Benchmark for rhombohedral NdOF

### Lattice constant c
| source | value | notes |
|---|---|---|
| DFT-PBEsol | 19.48 Å | calculated |
| expt. | 19.711 Å | powder X-ray diffraction |
| expt. | 19.7 Å | rhombohedral, hexagonal axes |
| expt. | 19.702 Å | β, rhombohedral |
| expt. | 19.628 Å | diffraction |

### Highest zone-center phonon (calculated without LO-TO splitting)
| source | value | notes |
|---|---|---|
| DFT-r2SCAN | 463 cm⁻¹ | calculated |
| expt. | 431.6 cm⁻¹ | powder, 1.7 K, Raman |

### Formation energy
| source | value | notes |
|---|---|---|
| rev-vdW-DF2 | -3.931 eV/atom | calculated |
| optB86b-vdW | -3.944 eV/atom | calculated |
| DFT-PBE | -3.738 eV/atom | calculated |
| r2SCAN+rVV10 | -4.158 eV/atom | calculated |
| vdW-DF3-opt2 | -3.966 eV/atom | calculated |
| DFT-r2SCAN | -4.11 eV/atom | calculated |
| expt. | -1202 kJ/mol, or -4.152 eV/atom | formation enthalpy, powder, 298 K, oxide melt drop solution calorimetry |